Calculated properties

Ga3NPAs (space group #8), -2% (001) biaxial strain by GGA-PBE -> calculated energy band gap 0.00 eV
w-boron nitride, -1.5% (0001) biaxial strain by GFN1-xTB (tight binding) (remark: without LO-TO splitting) -> maximum zone-center phonon frequency (no LO-TO splitting) 1068 cm^-1 [experiment: unstrained BN (hexagonal, AA' stacking, P63/mmc): highest zone-centre phonon 1366 cm⁻¹ (Raman spectroscopy)]
PHF2 (space group #19), P = 3 GPa by PET-OMat-S+D3(BJ) (machine-learned potential) -> mean atomic volume 10.9 Å³ per atom
ReSeTe (space group #187) by PBE+D3(BJ) -> magnetic moment 0.10 μ_B/atom
AlB3N4 (space group P3m1), -2% biaxial strain in the (11-20) plane by GFN1-xTB (tight binding) -> strain-induced change in total energy 12.27 meV atom⁻¹, average of the two in-plane principal stresses (tension taken as positive) -14.02 GPa
CoGe (cobalt monogermanide) (space group #216) by SevenNet-l3i5 (machine-learned potential) -> mean atomic volume 17.5 Å³ per atom
VW3 (space group Cmmm), +2.4% biaxial strain in the (010) plane by PET-OMAD-S (machine-learned potential) -> wavenumber of the lowest-lying optical phonon at the Brillouin zone centre (negative if imaginary) 83.88 cm^-1
Sn4Ge7Si (space group #156) by PET-OMAD-S (machine-learned potential) -> mean atomic volume 26.3 Å³ per atom
GeSb2S4 (space group #160) by rev-vdW-DF2 -> calculated energy band gap 0.19 eV
willemite-II silicon nitride (space group #220) by SevenNet-0 (machine-learned potential) -> mean atomic volume 9.7 Å³ per atom [experiment: Si3N4 (P63/m): volume 10.39 Å³/atom (200 K, diffraction)]
CaCl2 (calcium chloride) (space group #225), +1% (001) biaxial strain by GGA-PBEsol -> strain-induced change in total energy 1.558 meV atom⁻¹, average of the two in-plane principal stresses (tension taken as positive) 1.032 GPa
Pb2Ni3Si3P6 (space group #217) by GGA-PBE -> magnetic moment 0.06 μ_B/atom
orthorhombic germanium monosulfide by rev-vdW-DF2 -> d_max from Ge to its first coordination shell 2.467 Å
ThRh (space group Cmcm) by GGA-PBEsol -> ΔEf -0.90 eV per atom [experiment: formation enthalpy -232.6 kJ/mol (orthorhombic, 298 K)]
FeMnMo4B4 (space group #83) by SevenNet-0 (machine-learned potential) -> bulk modulus 296 GPa
CoPt3SiGe3 (space group #6) by GGA-PBEsol -> mean atomic volume 14.9 Å³ per atom
Au (gold) (space group #229) by revPBE+SOC (remark: doubtful) -> electronic DOS in a window of about ±0.2 eV centered on the Fermi energy 0.288 states/eV per atom
antiperovskite RhFe3N by GGA-PBEsol -> magnetic moment 1.60 μ_B/atom [experiment: net moment 1.66 μB/atom (from the saturation magnetisation)]
PdTeSe (space group #156), +3% (0001) biaxial strain by DFT-LDA -> electronic DOS in a window of about ±0.2 eV centered on the Fermi energy 0.452 states/eV per atom
Ti2LaKO6 (space group #225) by PBEsol+U -> electron effective mass 0.60 m_e
Ti2PdZn (space group P4/mmm), -3% biaxial strain in the (001) plane by r²SCAN -> electronic DOS in a window of about ±0.2 eV centered on the Fermi energy 1.043 states/eV per atom, ⟨vF⟩ 2.479 10⁵ m/s
TiZrGe2Si2 (space group #5), +1% (001) biaxial strain by PET-OMat-S (machine-learned potential) -> mean atomic volume 16.7 Å³ per atom
GaAl2InP3Sb (space group #1) by HSE -> calculated Eg^dir 1.466 eV
AgLa2Ge3Si3 (space group #38) by SevenNet-0 (machine-learned potential) -> mean atomic volume 21.9 Å³ per atom
La2RuBiO6 (space group #146), P = 2.5 GPa by GGA-PBE -> magnetic moment 0.10 μ_B/atom
VTaPdS6, 2D sheet by r²SCAN -> electron work function 5.57 eV
Ti2SnPb3O9 (space group #99) by r²SCAN (remark: doubtful: it relaxed to a cell whose proportions differ from the given one's by over 8%) -> ΔEf -2.21 eV per atom
ZrHfCo4Si4 (space group #12) by MACE-MPA-0 (machine-learned potential) -> polycrystalline shear modulus in the Voigt-Reuss-Hill approximation 101.1 GPa, Young's modulus E in the Hill approximation 257.4 GPa, polycrystalline Poisson's ratio ν (Hill average) 0.273, polycrystalline longitudinal sound velocity 6.533 km/s, isotropic aggregate VS 3.652 km/s, Debye temperature ΘD from the average sound velocity 507.9 K
TiSiO4 (titanium orthosilicate) (space group #186), +1% (0001) biaxial strain by MACE-MPA-0+D3(BJ) (machine-learned potential) -> strain-induced change in total energy 1.913 meV atom⁻¹, average of the two in-plane principal stresses (tension taken as positive) 1.492 GPa
Pb2Mn2Lu3Ge (space group #63) by GGA-PBE -> mean atomic volume 22.4 Å³ per atom
GeSi3O8 (space group P3) by HSE06@PBE -> calculated energy band gap 6.63 eV
TiHfPb2O6 (space group #123) by LDA+U -> harmonic average of the effective mass of holes over crystal directions 0.430 m_e